Cd1 Hg1 Mg4 S6 (space group P3m1, #156) was studied in r²SCANh, where its computed min. direct gap equals 2.152 eV.
Within GW (G0W0 from HSE06), Zr2SnS2Se4 (space group P3m1) (on the lattice of Zr2TiS2Se4) is found to have a computed min. direct gap of 1.860 eV.
C2H2O4 (space group P21/c) was studied in GW (G0W0 from HSE06), where its computed min. direct gap equals 7.658 eV.
Within PBEsol, ordered Si0.125Ge0.875 (space group P-4m2, #115) (-3% uniaxial strain along [110], other dimensions held) (remark: doubtful: the gap is so narrow that the bands may be crossed or inverted) is found to have a computed min. direct gap of 0.389 eV.
Sr3Zn3BiAs2H3 (space group R3) (at 2.5 GPa) was studied in PBEsol, where its computed min. direct gap equals 1.001 eV.
Within HSE06, B1 Mg3 N3 (space group P63/mmc, #194) (-1.5% uniaxial strain along [1-100]) is found to have a computed min. direct gap of 2.499 eV.
Within r²SCANh, MgHgO2 (space group Pmmn) (remark: doubtful) is found to have a computed min. direct gap of 0.760 eV.
Ga5PAs4 (space group I-4m2) (+1.6% biaxial strain in the (001) plane) was studied in HSE06, where its computed min. direct gap equals 1.278 eV, its strain energy E_s equals 4.496 meV/atom and its average of the two in-plane principal stresses (tension taken as positive) equals 1.970 GPa. As measured, unstrained Ga5PAs4 (alloy, F-43m) has a band gap of 1.62 eV (300 K).
Within HSE06, Cl6 Cs2 Pb1 (space group P-3m1, #164) is found to have a computed min. direct gap of 2.764 eV.
Within GW (G0W0 from PBE), RbIO3 (space group R3m) is found to have a computed min. direct gap of 4.654 eV. Experimentally, it has a band gap of 4.0 eV (powder).
As1 Au1 Ca2 (space group Fm-3m, #225) was studied in LDA (remark: doubtful: the gap is so narrow that the bands may be crossed or inverted), where its computed min. direct gap equals 0.199 eV.
Within r2SCAN, Hf1 S4 Sr2 (space group I4/mmm, #139) is found to have a computed min. direct gap of 1.238 eV.
Mg1 S1 Se1 Zn1 (space group P1, #1) was studied in HSE06, where its computed min. direct gap equals 2.925 eV.
BeZn3S4 (space group P-4m2) was studied in GW (G0W0 from r²SCAN), where its computed min. direct gap equals 4.168 eV.
SnGe2Si5 (space group R3m) was studied in optB86b-vdW (remark: doubtful: the gap is so narrow that the bands may be crossed or inverted), where its computed min. direct gap equals 0.315 eV.
BiP5 (space group Cm) was studied in HSE06+D3(BJ), where its computed min. direct gap equals 0.876 eV.